DFT results

DFT-PBEsol run on rhombohedral Ga₃AlPAs₃ (R3m) finished: lattice constant a = 3.967 Å, lattice constant c = 38.88 Å
DFT-PBE run on wurtzite InN (P63mc) finished: lattice constant a = 3.581 Å, lattice constant c = 5.788 Å, density = 6.657 g/cm³, mean distance to the nearest neighbour = 2.183 Å, shortest distance between two atoms = 2.183 Å; vs measured: a = 3.54, c = 5.704 Å (hexagonal), density = 6810 kg/m³ (wurtzite, 300 K)
DFT-PBE run on tetragonal GeSiO₄ (I4̄), Al(Si), site fraction 1/5 finished: lattice constant a = 5.080 Å, lattice constant c = 7.636 Å, mean distance from the doped site to its 4 nearest neighbours = 1.764 Å, change in volume per atom = 3.288 %
DFT-PBEsol run on orthorhombic Mg₂Hg (Pnma) finished: lattice constant a = 6.079 Å, lattice constant b = 4.647 Å, lattice constant c = 8.783 Å; vs measured: a = 6.219, b = 4.617, c = 8.799 Å (diffraction, on the paper's own axes)